First-principles data

PBEsol+DMFT gives beta-nickel monoaluminide (-2% [110] uniaxial strain) a largest lasting moment of a d shell in the paramagnet of 0.041 μB, a largest instantaneous moment of a d shell of 0.928 μB and a mass enhancement of the quasiparticles of 1.152.
r²SCAN gives rhombohedral AuInLaPt (space group R3m) a resistivity times mean free path, ρλ (in the basal plane) of 11.20 10⁻¹⁶ Ω m² and a resistivity times mean free path, ρλ (along c) of 21.35 10⁻¹⁶ Ω m².
r2SCAN+D3(BJ) gives tetragonal AlGaSe4Sr (space group P4/nbm) a hole mass (harmonic mean over directions) of 0.726 m_e.
r²SCAN gives trigonal AlGaNP (space group P3m1) (under 3 GPa pressure) a lowest optical phonon at the zone centre (negative if imaginary) of 121.2 cm⁻¹.
r²SCAN predicts that cubic dizirconium carbide (space group Fd-3m) has a density of states within about 0.4 eV of the Fermi level of 0.397 states/eV per atom.
HSE gives rhombohedral Cd3Te5Zn2 (space group R3m) a calculated smallest direct gap of 1.588 eV. In the lab, Zn0.40Cd0.60Te (alloy, F-43m) shows a band gap of 1.84 eV (film, 4.5 K, exciton photoluminescence plus binding energy).
DFT-LDA gives rhombohedral Pb3Se4Sn (space group R-3m) (-1% (0001) biaxial strain) a volume of 26 Å³/atom.
r2SCAN+rVV10 predicts that Cd3HgZn2Te6 (space group P3m1) has a calculated band gap of 0.7 eV.